geikielite (MgTiO3) (R-3)
functional: LDA
theoretical band gap: 3.54 eV
measured: band gap 3.7 eV (geikielite)

TaNbC2 (R-3m), (10-10) surface, 5.4 Å film
functional: PBEsol
theoretical band gap: 0.00 eV

ordered Na0.5Li0.5C (Imm2)
functional: HSEsol
theoretical band gap: 4.68 eV

InGaSe2 (P-3m1), sheet, 1 layer
functional: HSE06@PBE
theoretical band gap: 2.35 eV

zinc telluride, (110) facet, thickness t = 6.6 Å
functional: GLLB-SC
theoretical band gap: 2.91 eV
measured: bulk ZnTe (F-43m): band gap 2.2 eV (approximate)

RuNi3N (C2/m), (010) facet, thickness t = 11.8 Å
functional: PBE
theoretical band gap: 0.00 eV

HgCd2S2Se (P3m1), (11-20) surface, 8.4 Å film
functional: GLLB-SC
theoretical band gap: 2.34 eV

AlInGa4P4As2 (Cm), (010) surface, 17.8 Å film
functional: HSE06@PBE
theoretical band gap: 1.42 eV

indium monophosphide, (110) facet, thickness t = 8.3 Å
functional: PBE
theoretical band gap: 1.22 eV
measured: InP (F-43m): band gap 1.3 eV (p-type)

stishovite (silicon(IV) oxide) (P42/mnm), (110) facet, thickness t = 5.9 Å
functional: HSE06@PBE
theoretical band gap: 6.12 eV
measured: bulk SiO2 (P42/mnm): optical gap 8.75 eV (single crystal, 290 K, optical absorption threshold)

calcium dibromide, (001) thin film, thickness: approx. 11 Å
functional: LDA
theoretical band gap: 4.00 eV

wurtzite magnesium telluride (P63mc)
functional: LDA
theoretical band gap: 2.16 eV
measured: band gap 3.49 eV (β, wurtzite, direct)

Bi4Se3Te3 (C2/m)
functional: HSEsol
theoretical band gap: 0.65 eV

CdZnS2 (P3m1), (11-20) surface, 3.9 Å film
functional: HSE03
theoretical band gap: 3.55 eV

monoclinic zirconium oxide (P21/c), (001) facet, thickness t = 8.0 Å
functional: PBE0@PBE
theoretical band gap: 6.59 eV
measured: bulk ZrO2 (P21/c): band gap 5.3 eV

germanium
functional: r2SCAN
theoretical band gap: 0.00 eV

MoW2O9 (Cmmm)
functional: r²SCANh
theoretical band gap: 1.13 eV

ScInAl2O6 (Cm)
functional: mBJ
theoretical band gap: 5.34 eV

ordered SrBrCl0.5I0.5 (P3m1)
functional: HSE06@PBE
theoretical band gap: 3.99 eV

LiCuO2 (C2/m), (100) facet, thickness t = 10.0 Å
functional: WC
remark: doubtful: the gap is so narrow that the bands may be crossed or inverted
theoretical band gap: 0.13 eV

tantalum monoarsenide (I41md), (100) facet, thickness t = 3.5 Å
functional: HSE06
theoretical band gap: 0.50 eV

ordered Hf0.5Zr0.5O2 (Pc), (010) facet, thickness t = 5.0 Å
functional: HSE06@PBE
theoretical band gap: 5.19 eV

La2Ni2In (P4/mbm), (100) facet, thickness t = 7.5 Å
functional: LDA
theoretical band gap: 0.00 eV
measured: bulk La2Ni2In (tetragonal Mo2FeB2 type, P4/mbm): band gap 0 eV (metallic, no gap)

Si8GeC7 (Pm)
functional: GFN1-xTB (tight binding)
theoretical band gap: 0.00 eV